Simulation summary

compound, space group, system, theory, result, experiment
monoclinic Rb3NaAuICl2, "Pm, #6", -, MACE-MPA-0+D3(BJ) (machine-learned potential), atomic volume 36.2 Å³/atom, -
frankdicksonite (barium fluoride), -, initial structure: fluorite, N12-SX, calculated minimum direct band gap 8.988 eV, smallest direct gap 11.0 eV (far-UV reflectance)
La4Zn3Ga, R-3m, -, GGA-PBEsol, frequency of the lowest Γ-point optical mode (negative values denote imaginary frequencies) 61.88 cm^-1, -
MgCo, P4/mmm, -, GGA-PBEsol, atomic volume 13.7 Å³/atom, MgCo (Fd-3m): volume 15.57 Å³/atom (diffraction)